Computed values

EAM (force field) gives cubic Au in Fm-3m a G<sub>VRH</sub> of 27.53 GPa, a Hill Young's modulus E<sub>H</sub> of 78.30 GPa, a C11 of 186.5 GPa, a C12 of 157.5 GPa and a C44 of 42.21 GPa. Experimentally, it has a shear modulus of 28 GPa (fcc, polycrystal), a Young's modulus of 79 GPa, a C11 of 186 GPa (fcc), a C12 of 162.98 GPa (single crystal, 296.5 K) and a C44 of 42 GPa (fcc, 298 K).
r²SCAN+rVV10 predicts that monoclinic BiSbSe<sub>3</sub> in Cm (remark: doubtful: it includes the strain energy of another functional's geometry) has a ΔE<sub>f</sub> of -0.3 eV atom⁻¹.
PBE+D3(BJ) predicts that CuGaO2 in I4mm has a ΔE<sub>f</sub> of -0.8 eV atom⁻¹.
PET-OMAD-S (machine-learned potential) predicts that rhombohedral BaAl<sub>2</sub>ZrO<sub>6</sub> in R32 (at p = 4 GPa) has an average volume per atom of 11 A^3/atom.
MACE-MPA-0 (machine-learned potential) gives monoclinic LuYTa<sub>2</sub>O<sub>8</sub> in C2 an average volume per atom of 12 A^3/atom.
rVV10 predicts that trigonal GeBi<sub>3</sub>GaSe<sub>7</sub> in P3m1 has a ΔE<sub>f</sub> of -0.3 eV atom⁻¹.
PBE+U gives monoclinic NaCoV<sub>2</sub>O<sub>6</sub> in C2/m a net spin moment of 0.2 Bohr magnetons per atom.
PBEsol+SOC gives cubic GdIn in Pm-3m a net spin moment of 3.6 Bohr magnetons per atom.
r2SCAN gives trigonal NaCdNiF<sub>6</sub> in P-31c a net spin moment of 0.0 Bohr magnetons per atom.
HSE03 gives rhombohedral LiKTa<sub>2</sub>O<sub>6</sub> in R3 a calculated direct band gap of 3.810 eV.
PET-OMat-S (machine-learned potential) gives monoclinic VMoH in Cm a bulk modulus K of 207 GPa.
revTPSS gives monoclinic Hf<sub>2</sub>CN in C2/m (C2/m atomic arrangement) a density of states within about 0.4 eV of the Fermi energy of 0.205 states/eV per atom.